fcc aluminum(111) surface, 7.0 Å thick film by LDA => surface energy 0.94 J/m²; vs expt.: Al (fcc, Fm-3m): mean surface energy 1.1 J/m²
scheelite-type KTcO4 (I41/a) by WC (remark: doubtful: it includes the strain energy of another functional's geometry) => E_f -1.73 eV/atom; vs expt.: formation enthalpy -1022 kJ/mol, or -1.766 eV/atom (assessed cycle from measured solution and combustion enthalpies)
LiAg2 (P-3m1) by GGA-PBEsol => E_f -0.11 eV/atom
MgPbSeTe(112̄0) surface (R3m), 4.3 Å thick film by LDA => ionization potential (IP) 5.39 eV
C₂SiZr (P3m1), neutral Zr-site vacancy (site 1 of 3), 36-atom supercell by GGA-PBEsol => average displacement of first-nearest-neighbor atoms away from the defect site -0.154 Å, largest atomic shift in the host crystal 0.264 Å
bismuth oxyselenide(101) surface (I4/mmm), 7.5 Å thick film by HSEsol => calculated E_g 2.46 eV
Y3ICl2, sheet by r²SCAN (remark: doubtful: the cell and its end members may not have kept one structure) => alloy formation energy referenced to the corresponding YCl and YI sheets -12.92 meV/atom
ZnSe, (110) film, about 12 Å thick by HSE06@PBE => ionization potential (IP) 6.34 eV
C₃Hf₂Sc (P3̄m1) by SevenNet-0 (machine-learned potential) => E_f -0.83 eV/atom
cubic barium fluoride (Fm3̄m) by WC => V/N 19.5 Å³ per atom; vs expt.: volume 19.86 Å³/atom (diffraction)
ordered In₀.₂₅Ga₀.₇₅As₀.₇₅Sb₀.₂₅(010) surface (Cm), 4.2 Å thick film by GGA-PBEsol => surface energy 0.46 J/m²
Al₃CuIrNi(110) surface (P4mm), 6.3 Å thick film by SevenNet-0 (machine-learned potential) => surface energy 1.32 J/m²
C₇Ge (P4̄3m) by PET-OMat-S (machine-learned potential) => V/N 7.2 Å³ per atom
ZB gallium arsenide(110) surface, 10.2 Å thick film by HSE06@PBE => calculated E_g 1.47 eV; vs expt.: bulk GaAs (F-43m): band gap 1.35 eV (direct)
GePtSiZr (Pmm2) by GGA-PBE => calculated E_g 0.00 eV
AsITi (P3m1), sheet, 2L by LDA => energy of cleavage 0.36 J/m²
ordered Ge₁.₅Si₁.₅N₄ (C2) by GGA-PBEsol => lattice parameter a 9.369 Å, b-axis length 6.641 Å, c lattice constant 6.579 Å
BiI₂SbSe₂ (Pmc2₁), sheet, 2L by HSE06@PBE => calculated E_g^dir 2.103 eV
silica (C2), N incorporated on the O sublattice (site 5 of 5), 6.25% N doping by r²SCAN (remark: doubtful) => highest spin magnetic moment among all atomic sites 0.585 Bohr magnetons
Bi4Sb2Se6Te3, sheet by MACE-MPA-0 (machine-learned potential) (remark: doubtful: the cell and its end members may not have kept one structure) => alloy formation energy referenced to the corresponding Bi₂Se₂Te and Sb₂Se₂Te sheets -5.981 meV/atom
NbWMo (Fmm2), (010) surface, 9.0 Å film by GGA-PBE => WF 4.72 eV
ordered Hf₀.₈Zr₀.₂N (I4/mmm) by r²SCAN => lattice parameter a 3.198 Å, c lattice constant 22.68 Å
c-boron phosphide(110) surface, 6.4 Å thick film by GGA-PBEsol => calculated E_g^dir 1.468 eV; vs expt.: BP (F-43m): smallest direct gap 4.25 eV (film, photo- and electroreflectance)
rutile zinc fluoride (P4₂/mnm), Au incorporated on the Zn sublattice, site fraction 1/8 by GGA-PBEsol (remark: doubtful) => calculated largest gap near E_F 0.839 eV; vs expt.: undoped ZnF2 (P42/mnm): band gap 7.0 eV
SnTe₄W (P6̄m2), Bi incorporated on the Sn sublattice, site fraction 1/4 by optB88-vdW (remark: doubtful: it includes the strain energy of another functional's geometry) => substitution energy 0.14 eV
B₃C₆NP₂ (P1) by GGA-PBEsol => average bond length from P to its 4 closest atoms 1.818 Å
ordered Ge₀.₅Si₀.₅O₂(010) surface (Cc), 4.4 Å thick film by GGA-PBE => surface energy 0.44 J/m²
ordered FeS₀.₅Se₀.₅, sheet by rSCAN (remark: doubtful) => WF 4.94 eV
orthorhombic tin monosulfide (Pnma), sheet, 1L by r2SCAN+rVV10 => electron affinity (EA) 3.08 eV; vs expt.: SnS (Pnma): electron affinity 3.65 eV (single crystal, 300 K, XPS and IPES)
GeN₄Si₂ (P2₁/m), O incorporated on the N sublattice (site 3 of 4), site fraction 1/16 by GGA-PBEsol => substitution energy -0.02 eV
ordered SnSe₀.₅Te₀.₂₅S₀.₂₅ (C2/m) by PET-OMat-S (machine-learned potential) => Hill shear modulus 18.71 GPa, modulus of elasticity (Hill average) 49.39 GPa, Γ-point frequency of the computational cell's topmost phonon branch 156.0 cm-1, ΔE_mix vs. R3̄m Sn₂SeTe and R3̄m Sn₂SeS 13.79 meV/atom
lithium niobite (LiNbO₂), neutral O self-interstitial, 32-atom supercell by r²SCAN => largest atomic shift in the host crystal 0.205 Å